Computed values

Gd2O2Te in I4/mmm, No. 139, in the unit cell of La2O2Te
functional: GGA-PBE
magnetization M: 2.8 μB per atom

InCu2ScO4 in P-3m1, No. 164, +3% biaxial strain parallel to (0001), zero out-of-plane strain
functional: MACE-MPA-0 (machine-learned potential)
energy difference ΔE with respect to the unstrained lattice: 17.36 meV atom⁻¹
mean biaxial stress (tension positive): 6.325 GPa

Al3Pt2 in P-3m1, No. 164
functional: revTPSS
theoretical band gap Eg: 0.0 eV

Ge2SiC in R3m, No. 160, under 3 GPa pressure
functional: GGA-PBE
remark: doubtful
volumetric change: -3.603 %

GaIn3AsSb3 in Cm, No. 8
functional: RPBE+D3
remark: doubtful: it includes the strain energy of another functional's geometry
formation enthalpy: -0.2 eV per atom

ReMoTe4 in Cm, No. 8
functional: PBE+D3(BJ)
DOS within ~0.2 eV of EF: 0.430 states/eV per atom

PbSnSi14 in P-42m, No. 111
functional: PET-OMat-S (machine-learned potential)
elastic constant C44: 58.07 GPa
Hill-averaged Poisson ratio: 0.242
polycrystalline longitudinal sound velocity: 6.440 km/s
transverse elastic wave velocity in the polycrystal: 3.757 km/s
Debye temperature from elastic wave velocities: 441.0 K

InSc3N4 in Cmmm, No. 65
functional: r²SCAN
hole effective mass mh* harmonically averaged over directions: 0.439 mₑ

GaInBP3 in P3m1, No. 156
functional: GGA-PBEsol
theoretical band gap Eg: 0.2 eV

YCrO3 in R3c
functional: GGA-PBE
magnetization M: 0.0 μB per atom

TiGeO4 in P21/c
functional: GGA-PBEsol
remark: without LO-TO splitting
highest Γ-point phonon frequency: 795 cm⁻¹

Al2InP3 in P3m1, No. 156
functional: LDA
arithmetic mean of the Voigt and Reuss shear moduli: 41.61 GPa
Hill-averaged Young's modulus: 106.9 GPa
elastic constant C11: 145.5 GPa
elastic constant C12: 54.76 GPa
elastic constant C13: 46.01 GPa

TiSiC2 in P3m1, No. 156
functional: GGA-PBE
hole effective mass mh* harmonically averaged over directions: 0.686 mₑ

V2GdGe2 in I4/mmm, No. 139, in the unit cell of GdMn2Ge2
functional: GGA-PBE
magnetization M: 1.4 μB per atom

Mo2Pt2Cu in I4mm, on the lattice of Mo2Ag2Cu
functional: GGA-PBE
theoretical band gap Eg: 0.0 eV

TaBaO3 in Pm-3m, No. 221, +3% isotropic strain within the (111) plane
functional: GGA-PBEsol
DOS within ~0.2 eV of EF: 0.254 states/eV per atom

HfTi3Ge2Si6 in P2, +0.75% biaxial strain in the (001) plane
functional: GGA-PBE
length of lattice vector a: 4.968 Å
b-axis length: 8.532 Å
unit-cell parameter c: 5.024 Å
calculated density: 5.702 g cm⁻³
mean nearest-neighbour distance: 2.600 Å
distance from silicon to the closest atom in its first coordination shell: 2.577 Å

Al3W2 in Fmmm, No. 69
functional: PET-OMAD-S (machine-learned potential)
remark: without LO-TO splitting
highest Γ-point phonon frequency: 349 cm⁻¹

wurtzite SiGe in P63mc
functional: GFN1-xTB (tight binding)
cell volume per atom: 23 A^3/atom

B20 RuGe in P213
functional: GGA-PBEsol
length of lattice vector a: 4.828 Å
calculated density: 10.25 g cm⁻³
mean nearest-neighbour distance: 2.446 Å
distance from germanium to the closest atom in its first coordination shell: 2.446 Å
maximum first-shell bond length around germanium: 3.001 Å
experimental value: a = 4.85 Å (cubic)

TiNbS4 in Cmmm
functional: rSCAN
DOS(EF): 0.492 states/eV per atom

face-centered cubic Ti
functional: PET-OMat-S (machine-learned potential)
arithmetic mean of the Voigt and Reuss shear moduli: 34.31 GPa
Hill-averaged Young's modulus: 90.78 GPa
elastic constant C11: 116.1 GPa
elastic constant C12: 70.21 GPa
elastic constant C44: 44.91 GPa
Hill-averaged Poisson ratio: 0.323
experimental value: Ti (P63/mmc): Young's modulus 110 GPa (annealed), Poisson's ratio 0.322 (300 K); Ti (phase not stated): shear modulus 44 GPa (298 K, from measured Young's modulus and Poisson's ratio, impulse excitation)

AlRu2Mo in Fm-3m, No. 225, in the unit cell of NbRu2Al
functional: GGA-PBEsol
elastic constant C44: 102.7 GPa
Hill-averaged Poisson ratio: 0.342
polycrystalline longitudinal sound velocity: 5.955 km/s
transverse elastic wave velocity in the polycrystal: 2.922 km/s
Debye temperature from elastic wave velocities: 402.1 K

Y2BiSbO7 in Imma
functional: GGA-PBE
theoretical band gap Eg: 2.8 eV

GaAlAs2 in P-4m2, No. 115, in the unit cell of AlGaP2
functional: LDA
electron effective mass: 0.36 mₑ

Ni2PdPt3Fe2 in Pmm2, No. 25
functional: GGA-PBEsol
formation enthalpy: -0.1 eV per atom

Sn4WS2Se8 in P3m1
functional: LDA
DOS within ~0.4 eV of EF: 0.268 states/eV per atom

RuMoN2 in Cmc21, No. 36, -1% isotropic strain within the (001) plane
functional: GGA-PBEsol
DOS within ~0.4 eV of EF: 0.560 states/eV per atom

Cd2MgO3 in P-3m1, No. 164, +1% isotropic strain within the (0001) plane
functional: GGA-PBE
(0001) out-of-plane strain: -0.776 %

CrTiCN in Cm
functional: PET-OMat-S (machine-learned potential)
arithmetic mean of the Voigt and Reuss shear moduli: 101.3 GPa
Hill-averaged Young's modulus: 263.4 GPa
Hill-averaged Poisson ratio: 0.299
polycrystalline longitudinal sound velocity: 7.981 km/s
transverse elastic wave velocity in the polycrystal: 4.273 km/s
Debye temperature from elastic wave velocities: 672.9 K

A15 SnNb3 in Pm-3n, No. 223
functional: SCAN
DOS within ~0.2 eV of EF: 1.374 states/eV per atom

wurtzite MgO in P63mc
functional: GGA-PBEsol
remark: without LO-TO splitting
highest Γ-point phonon frequency: 526 cm⁻¹
experimental value: MgO (rocksalt, Fm-3m): highest zone-centre phonon 396 cm⁻¹ (single crystal, 300 K, infrared spectroscopic ellipsometry)